Simulation summary

Crystal	Symmetry	System	Functional	Remark	Result	experiment
ZrCoBi	F-43m	neutral Bi-on-Zr antisite, 48-atom cell	PBE	-	largest single-site spin moment (m$_{max}$) 0.223 μB	-
WMoSeTe3	P3m1	Bi substituting for Te (site 3 of 3), 1 in 12	rev-vdW-DF2	-	substitution energy E$_{sub}$ 1.48 eV	-
SnCs$_2$Br$_3$Cl$_3$	Fmm2	-	PBEsol	-	polycrystalline transverse sound velocity 1.233 km s⁻¹; Debye temperature from elastic constants 127.1 K	-
ScY$_2$LaO$_6$	R3	-	SevenNet-l3i5+D3(BJ) (machine-learned potential)	-	Debye temperature from elastic constants 455.9 K	-
WGeSi	I4mm	-	PET-OMat-S (machine-learned potential)	-	formation enthalpy -0.10 eV/atom	-
Al5P4As	R3m	-	LDA	-	computed smallest direct gap 2.183 eV	-
Cu$_6$BrCl$_5$	P31m	-	GFN1-xTB (tight binding)	-	electron effective mass m* 0.39 m_e	-
NbWSe4	P-6m2	neutral Nb-on-W antisite, 24-atom cell	optB88-vdW	-	density of states within about 0.4 eV of the Fermi energy 0.577 states/eV per atom	-
ordered MoS$_{1.75}$Se$_{0.25}$	P3m1	-	PBE+D3(BJ)	-	Voigt–Reuss–Hill shear modulus 45.09 GPa; E$_{VRH}$ 108.6 GPa; second-order elastic constant C$_{11}$ 225.8 GPa; second-order elastic constant C$_{12}$ 52.98 GPa	-
ordered In$_{0.5}$Ga$_{0.5}$S	P$\bar{6}$m2	neutral antisite In on the Ga sublattice (In$_\text{Ga}$), relative to the pure elements, supercell of 32 atoms	PET-OMat-S+D3(BJ) (machine-learned potential)	-	defect formation energy 0.22 eV	-
BiK$_3$S$_4$	Cmc2$_1$	-	PET-OMat-S+D3(BJ) (machine-learned potential)	-	formation enthalpy -0.88 eV/atom	-
Zr2Rh	I4/mcm	-	r2SCAN	-	cell length a 6.493 Å; cell length c 5.652 Å; density ρ 7.955 g/cc; mean nearest-neighbour (NN) spacing 2.802 Å; shortest interatomic contact 2.802 Å	a = 6.494, c = 5.606 Å (CuAl2 type)
ordered W$_{0.5}$Mo$_{0.5}$SeTe	P3m1	-	WC	-	computed width of the largest electronic gap close to E$_F$ 0.353 eV; computed gap between the highest occupied and lowest unoccupied levels 0.353 eV	-
V2FeCo5N2	Fmmm	-	PBEsol	-	density ρ 7.858 g/cc; mean nearest-neighbour (NN) spacing 1.990 Å; cell length a 7.269 Å; lattice parameter b 7.317 Å; cell length c 7.635 Å; mean nearest-neighbour (NN) distance of iron for a coordination number of 2 1.834 Å	-
Sc$_2$Se$_2$Te	I$\bar{4}$m2	(100) facet, slab thickness = 8.2 Å	PBEsol	-	computed smallest direct gap 0.293 eV	-
beta-LiAsSe$_2$	-	(010) facet, slab thickness = 10.8 Å	PBE0@PBE	-	electron affinity (EA) 3.82 eV	-
Nb$_3$Cl$_8$	P$\bar{3}$m1	neutral Cl vacancy (V$_\text{Cl}$) (site 4 of 4), simulation box of 44 atoms	PBE	doubtful	density of states within about 0.4 eV of the Fermi energy 0.301 states/eV per atom	-
Ba2YTaO6	Fm-3m	-	PBE0@PBE	-	computed smallest direct gap 5.917 eV	band gap 4.6 eV (powder, diffuse reflectance)
VCrP$_2$	Imm2	(010) facet, slab thickness = 9.4 Å	LDA	doubtful	vacuum work function 4.97 eV	-
ordered TiSi$_{0.875}$Ge$_{0.125}$	P2/m	-	PBE	-	density of states within about 0.4 eV of the Fermi energy 0.599 states/eV per atom	-
Ge3Si3N8	Pm	Sb substituting for Ge (site 3 of 3), 1 in 6	r2SCAN	doubtful: it includes the strain energy of another functional's geometry	substitution energy E$_{sub}$ 4.46 eV	-
MoTaN	P4/nmm	N-site P (P$_\text{N}$), 1 out of 8	RPBE	doubtful: it includes the strain energy of another functional's geometry	substitution energy E$_{sub}$ 2.89 eV	-
ordered Al$_{0.5}$Ga$_{0.5}$P$_{0.75}$As$_{0.25}$	Amm2	-	PBE0@PBE	-	computed VBM–CBM gap 2.64 eV	-
W$_4$TaY	F$\bar{4}$3m	-	PBEsol	-	density of states within about 0.4 eV of the Fermi energy 0.479 states/eV per atom	-
InCl	Cmcm	(001) surface, 9.0 Å film	PBEsol	-	electron affinity (EA) 3.44 eV	-
NbO	Pm$\bar{3}$m	-	PBE	-	computed VBM–CBM gap 0.00 eV	band gap 0 eV (NaCl type, a metal, no gap)
ordered In$_{0.5}$Ga$_{0.5}$Se	P6$_3$mc	2D sheet, thickness of 4 layers	HSE06@PBE	-	computed VBM–CBM gap 1.15 eV	-
LiOsO3	R-3c	(11-20) surface, 10.2 Å film	PBEsol	-	E$_{surf}$ 1.43 J/m2	-
ordered W$_{0.5}$Mo$_{0.5}$O$_3$	P4cc	O-site N (N$_\text{O}$) (next to 1 W), 1 out of 24	PBE	-	net spin magnetization integrated over the cell 1 μB; largest single-site spin moment (m$_{max}$) 0.441 μB	-
InGaAlSb3	P3m1	(11-20) surface, 8.9 Å film	HSE06	-	electron affinity (EA) 3.78 eV	-
ordered Ta$_{0.25}$Nb$_{0.75}$As$_{1.5}$P$_{0.5}$	Cm	-	r2SCAN	doubtful: it includes the strain energy of another functional's geometry	formation enthalpy -0.63 eV/atom	-
MoS$_2$	-	S-site Cl (Cl$_\text{S}$) in a sheet, 7.14% Cl substitution	LDA	doubtful	vacuum work function 4.45 eV	-